formula, symmetry, system, functional, cell volume per atom [Å^3/atom], measured
fcc Cu, -, -, PBE, 12.0, volume 11.58 Å³/atom (diffraction)
Ag2ZnGe, F-43m, -, PET-OMat-S (machine-learned potential), 17.6, -
bcc Rb, -, -, MACE-MPA-0 (machine-learned potential), 88.4, "volume 88.23 Å³/atom (77 K, diffraction)"
CuPt7, Fm-3m, -, PET-OMAD-S (machine-learned potential), 14.6, volume 14.77 Å³/atom (diffraction)
wurtzite ZnSe, P63mc, at 1 GPa, Stillinger-Weber (force field), 22.4, ZnSe (P63mc) at ambient pressure: volume 22.39 Å³/atom (diffraction)
AlInN2, R-3m, -1% biaxial strain in the (0001) plane, PBEsol, 10.3, -
Al2Ru, I4/mmm, -, LDA, 13.4, -
zinc blende InAs, F-43m, -, PBEsol, 28.2, volume 27.79 Å³/atom (diffraction)
rock salt NaCl, -, -0.8% uniaxial strain along [110], PBE+D3(BJ), 22.0, unstrained NaCl (Fm-3m): volume 22.43 Å³/atom (diffraction)
PdSr2Se3, Immm, -, TPSS, 27.4, -
RuO2, P42/mnm, -, MACE-MPA-0 (machine-learned potential), 11.0, volume 10.46 Å³/atom (diffraction)
LaAg, Pm-3m, -, LDA, 25.5, volume 26.58 Å³/atom (diffraction)
GaBP2, P3m1, -, PET-OMat-S (machine-learned potential), 16.0, -
cubic SnMg2, -, +3% biaxial strain in the (001) plane, optB88-vdW, 27.2, unstrained SnMg2 (Fm-3m): volume 25.73 Å³/atom (diffraction)
SnSi3, R3m, -, LDA, 22.8, -
Ti, P6/mmm, -, LDA, 15.8, Ti (P63/mmc): volume 17.66 Å³/atom (diffraction)
NiHfGe, F-43m, -, PBEsol, 16.1, -
MgZn2Te3, I-4m2, -, PBEsol, 29.7, -
cubic perovskite HgCsF3, -, at 10 GPa, PET-OMAD-S (machine-learned potential), 16.8, HgCsF3 (Pm-3m) at ambient pressure: volume 19.09 Å³/atom (diffraction)
AlBaSiH, P3m1, -, PET-OMAD-S (machine-learned potential), 20.4, -
HfSiC2, P-4m2, +1.5% biaxial strain in the (001) plane, PBEsol, 13.1, -
Al3Cu, I4/mmm, -, LDA, 14.4, -
hexagonal diamond Si, -, +1.5% biaxial strain in the (10-10) plane, GFN1-xTB (tight binding), 22.5, "unstrained Si (Fd-3m): volume 20.02 Å³/atom (300 K, diffraction)"
H-phase AlTi2C, -, +2% biaxial strain in the (0001) plane, CHGNet 0.3.0 (machine-learned potential), 14.2, -
Ba2N, R-3m, -, optB88-vdW, 33.2, "volume 35.03 Å³/atom (293 K, diffraction)"
AlRu2Nb, P4/mmm, -, LDA, 14.1, AlRu2Nb (Fm-3m): volume 14.43 Å³/atom (diffraction)
Al2InBN4, P-42m, -2% uniaxial strain along [001], PET-MAD-S 1.6 (machine-learned potential), 10.2, -
HgCdS2, P-4m2, -, LDA, 24.2, -
rock salt LaSe, -, +0.5% biaxial strain in the (001) plane, PBEsol, 27.5, unstrained LaSe (Fm-3m): volume 27.65 Å³/atom (diffraction)
zinc blende GaAs, F-43m, -, r²SCAN, 22.9, volume 22.59 Å³/atom (diffraction)
K, Im-3m, at 6 GPa, PET-OMAD-S (machine-learned potential), 38.7, "K (Im-3m) at ambient pressure: volume 72.23 Å³/atom (78 K, diffraction)"
half-Heusler PtYSb, -, at 1 GPa, PBEsol, 23.0, PtYSb (F-43m) at ambient pressure: volume 23.05 Å³/atom (diffraction)